Calculated properties

HSE06 run on hexagonal LiRaIr [P6_3/mmc] finished: theoretical bandgap energy = 0.0 eV
r2SCAN run on L21 MnCo2As finished: max. atomic moment = 3.43 Bohr magnetons, spontaneous magnetization = 1.48 T, Fermi-level spin polarization magnitude = 100 %, energy gain of the FM state over the most stable alternative spin configuration = 224 meV per magnetic atom
r2SCAN+rVV10 run on hexagonal CaEu2H6 [P-6] finished: mass density = 5.13 g/cm3, ΔE vs. competing phases = 7 meV/atom, cohesive energy (E_coh) = 3.04 eV per atom
r2SCAN run on trigonal Li9Sn2Si [P-3m1] finished: mass density = 2.70 g/cm3, ΔE vs. competing phases = 10 meV/atom, cohesive energy (E_coh) = 2.49 eV per atom, N(E_F) = 0.22 per eV per atom
r2SCAN run on VMo2C2 [Cmc21] finished: net magnetization = 0.0 μB/atom
r2SCAN+rVV10 run on Ti(SeO3)2 [P21] finished: volume per atom = 14 Å³/atom [observed: Ti(SeO3)2 (P21/c): volume 13.75 Å³/atom (diffraction)]
r2SCAN run on monoclinic V4FeIrSi2 [Pm] finished: mass density = 8.36 g/cm3, ΔE vs. competing phases = 83 meV/atom, cohesive energy (E_coh) = 5.49 eV per atom, N(E_F) = 0.62 per eV per atom
r2SCAN run on hexagonal Zr5Ti4Be12Te3 [P-62m] finished: compression modulus = 109 GPa
r2SCAN run on hexagonal CsNaTe [P6_3/mmc] finished: mass density = 3.69 g/cm3, ΔE vs. competing phases = 59 meV/atom, cohesive energy (E_coh) = 2.52 eV per atom
r2SCAN run on orthorhombic LaSnGe [Cmcm] finished: mass density = 6.64 g/cm3, ΔE vs. competing phases = 20 meV/atom, cohesive energy (E_coh) = 4.43 eV per atom, N(E_F) = 0.46 per eV per atom
HSE06 run on orthorhombic BaTiN2 [Cmce] finished: theoretical lowest direct bandgap = 2.25 eV
r2SCAN run on orthorhombic CsKPtAs2 [Cmcm] finished: net magnetization = 0.0 μB/atom
r2SCAN run on hexagonal ScAuGe [P6_3mc] finished: volume per atom = 19 Å³/atom [observed: volume 18.34 Å³/atom (diffraction)]
diffusion Monte Carlo on cohesion (with LDA's fixed nodes) run on triclinic (ClO2F)(ClF3) [P1] finished: diffusion Monte Carlo cohesive energy = 1.70 eV per atom
r2SCAN run on hexagonal LaIrIn [P-62m] finished: shear modulus of elasticity = 31 GPa, Young's modulus = 84 GPa
r2SCAN+rVV10 run on trigonal LiNiSe2 [P-3m1] finished: max. atomic moment = 0.88 Bohr magnetons, spontaneous magnetization = 0.17 T, Fermi-level spin polarization magnitude = 100 %, energy gain of the FM state over the most stable alternative spin configuration = 17 meV per magnetic atom
r2SCAN run on cubic ZrNbRe2 [Fm-3m] finished: volume per atom = 17 Å³/atom
HSE06 run on orthorhombic NaPrMn2O6 [Pmn2_1] (remark: 4f levels left out) finished: theoretical lowest direct bandgap = 2.36 eV
r2SCAN run on rhombohedral Ba3Er4O9 [R32] finished: volume per atom = 17 Å³/atom [observed: Ba3Er4O9 (R3): volume 16.76 Å³/atom (diffraction)]
r2SCAN run on trigonal Cs4Li2Pr4Bi5 [P-3m1] finished: volume per atom = 47 Å³/atom
r2SCAN run on rhombohedral Cs2Pd3ZrF12 [R-3m] finished: volume per atom = 19 Å³/atom
HSE06 run on Al(OH)F2 [C2/c] finished: theoretical lowest direct bandgap = 7.77 eV
r2SCAN run on trigonal EuTiNb2N4 [P-3m1] finished: net magnetization = 0.9 μB/atom
r2SCAN run on Li2MgTiO4 [Pmn21] finished: ΔE_f = -2.8 eV per atom
r2SCAN run on hexagonal Ta2Fe3Si [P6_3/mmc] finished: volume per atom = 13 Å³/atom
r2SCAN+rVV10 run on NbIrSi [F-43m] finished: volume per atom = 17 Å³/atom [observed: NbIrSi (Pnma): volume 14.76 Å³/atom (diffraction)]
r2SCAN+rVV10 run on tetragonal LuOI [P4/nmm] finished: theoretical bandgap energy = 3.6 eV
r2SCAN run on cubic LiZrIrSn [F-43m] finished: mass density = 9.64 g/cm3, cohesive energy (E_coh) = 4.87 eV per atom, N(E_F) = 0.459 per eV per atom
PBE run on orthorhombic Cs2As3 [Fmmm] finished: ΔE_f = -0.5 eV per atom
r2SCAN run on B1 KF finished: ion-clamped dielectric constant (r²SCAN) = 1.95 [observed: electronic permittivity 1.85]
r2SCAN+rVV10 run on tetragonal Rb2MgCl4 [I4/mmm] finished: volume per atom = 28 Å³/atom
HSE06 run on triclinic Au6SeS3 [P1] finished: theoretical lowest direct bandgap = 2.54 eV